{"compound": "LiSc2Ni", "space_group": "P4/mmm, No. 123", "method": "MACE-MPA-0 (machine-learned potential)", "minimum optical phonon frequency ω_min at the Γ point (imaginary modes negative) [cm-1]": 100.6}
{"compound": "chalcopyrite MgSiP2", "method": "HSE06", "theoretical band-gap energy [eV]": 2.01, "observed": "band gap 2.34 eV (chalcopyrite, UV-vis-NIR transmittance)"}
{"compound": "Co2Cu5Ni5", "space_group": "C2/m, No. 12", "system": "+1.5% (001) biaxial strain, out-of-plane dimension fixed", "method": "r2SCAN", "spin polarization around the Fermi energy [%]": -60.55, "largest on-site spin moment [μB]": 2.064, "energy difference ΔE with respect to the unstrained lattice [meV per atom]": 6.140, "mean in-plane stress (negative in compression) [GPa]": 5.699}
{"compound": "TaTiNb4Ge4", "space_group": "P4/m, No. 83", "system": "+2.25% (110) biaxial strain, out-of-plane dimension fixed", "method": "r2SCAN", "average DOS within approximately ±0.2 eV of the Fermi level [states/eV per atom]": 0.523, "energy difference ΔE with respect to the unstrained lattice [meV per atom]": 20.57, "mean in-plane stress (negative in compression) [GPa]": 8.592}